Computed values

orthorhombic TaReMo₂P₄ (space group Pmm2, No. 25), +1% (001) biaxial strain; GGA-PBEsol; density of states within about 0.2 eV of the Fermi level 0.403 states/eV per atom
monoclinic NbPt₂Se₆ (space group C2/m, No. 12), at the lattice parameters of NbPt₂S₆; PBE+D3(BJ); density of states within about 0.2 eV of the Fermi level 0.454 states/eV per atom
trigonal Zr₄Mo₂ON (space group P3̄m1, No. 164); DFT-LDA; density of states within about 0.2 eV of the Fermi level 0.889 states/eV per atom
FeCoB2 (space group P21/m), +4.5% uniaxial strain along [001]; r2SCAN meta-GGA; density of states within about 0.2 eV of the Fermi level 0.489 states/eV per atom; spin polarisation near the Fermi level -55.26 %; largest spin moment on one atom 1.696 μB
orthorhombic NiMgN₂Cl₂ (space group Amm2, No. 38); rev-vdW-DF2; density of states within about 0.2 eV of the Fermi level 0.369 states/eV per atom
tetragonal CuAl₃ (space group I4/mmm, No. 139); PBE+SOC; density of states within about 0.2 eV of the Fermi level 0.339 states/eV per atom; mean Fermi velocity 12.73 10⁵ m/s
CsCl-type MgAu; r2SCAN+D3(BJ); density of states within about 0.2 eV of the Fermi level 0.265 states/eV per atom; mean Fermi velocity 14.09 10⁵ m/s
orthorhombic Co₂PdNi (space group Cmmm, No. 65); GGA-PBE; density of states within about 0.2 eV of the Fermi level 1.083 states/eV per atom; mean Fermi velocity 3.223 10⁵ m/s; spin polarisation near the Fermi level -73.99 %; largest spin moment on one atom 1.789 μB
LiCu3 (space group I4/mmm); WC; density of states within about 0.2 eV of the Fermi level 0.301 states/eV per atom; mean Fermi velocity 8.841 10⁵ m/s
WTaSTe3 (space group P3m1), at 6 GPa; vdW-DF-C09; density of states within about 0.2 eV of the Fermi level 0.831 states/eV per atom
cubic YHg (space group Fm3̄m, No. 225); GGA-PBEsol; density of states within about 0.2 eV of the Fermi level 1.266 states/eV per atom; mean Fermi velocity 3.901 10⁵ m/s; energy relative to the CsCl type structure 269.5 meV/atom
tetragonal LaMn₂Si₂ (space group I4/mmm, No. 139); WC; density of states within about 0.2 eV of the Fermi level 0.619 states/eV per atom; spin polarisation near the Fermi level -18.49 %; largest spin moment on one atom 1.925 μB; vs measured: ordered moment 2.4 μB (for Mn, roughly, the total moment in a canted structure, at 2 K, by neutron diffraction)
tetragonal TiRu (space group P4/nmm, No. 129), at the lattice parameters of TiCu; GGA-PBEsol; density of states within about 0.2 eV of the Fermi level 0.801 states/eV per atom; mean Fermi velocity 3.356 10⁵ m/s
KCuCl3 (space group Pm-3m); LAK; density of states within about 0.2 eV of the Fermi level 0.308 states/eV per atom
antiperovskite La3InN (space group Pm-3m), -1.2% biaxial strain in the (001) plane; GGA-PBEsol; density of states within about 0.2 eV of the Fermi level 0.510 states/eV per atom; energy relative to the unstrained cell 4.010 meV/atom; mean in-plane stress, positive in tension -2.039 GPa
monoclinic InAl₅ (space group C2/m, No. 12); optB88-vdW (remark: doubtful); density of states within about 0.2 eV of the Fermi level 0.381 states/eV per atom
orthorhombic Hg₃AsBi (space group Cmme, No. 67); GGA-PBE; density of states within about 0.2 eV of the Fermi level 0.341 states/eV per atom
trigonal Ge₇C (space group P3m1, No. 156), -1.6% (0001) biaxial strain; GGA-PBEsol (remark: doubtful: the k-mesh, or the interpolation on it, may be too coarse); density of states within about 0.2 eV of the Fermi level 0.122 states/eV per atom
tetragonal Ir₂Pd (space group I4/mmm, No. 139), -0.8% (001) biaxial strain; DFT-LDA; density of states within about 0.2 eV of the Fermi level 1.244 states/eV per atom; mean Fermi velocity 4.169 10⁵ m/s
hexagonal Hg (mercury) (space group P6/mmm, No. 191); r2SCAN meta-GGA; density of states within about 0.2 eV of the Fermi level 0.161 states/eV per atom; mean Fermi velocity 11.57 10⁵ m/s
tetragonal Co₂InSn (space group P4mm, No. 99), at p = 4 GPa; DFT-LDA; density of states within about 0.2 eV of the Fermi level 1.498 states/eV per atom; mean Fermi velocity 1.696 10⁵ m/s; spin polarisation near the Fermi level -65.93 %; largest spin moment on one atom 0.995 μB
W (space group Im-3m); PW91; density of states within about 0.2 eV of the Fermi level 0.453 states/eV per atom; mean Fermi velocity 8.252 10⁵ m/s
CaF2-type nickel disilicide, ε_[111] = +2%, uniaxial; GGA-PBEsol; density of states within about 0.2 eV of the Fermi level 0.302 states/eV per atom; mean Fermi velocity 6.436 10⁵ m/s; energy relative to the unstrained cell 3.317 meV/atom; uniaxial stress, positive in tension 4.031 GPa
trigonal GaScNAs (space group P3m1, No. 156), at the lattice parameters of GaAlNAs; GGA-PBEsol; density of states within about 0.2 eV of the Fermi level 0.138 states/eV per atom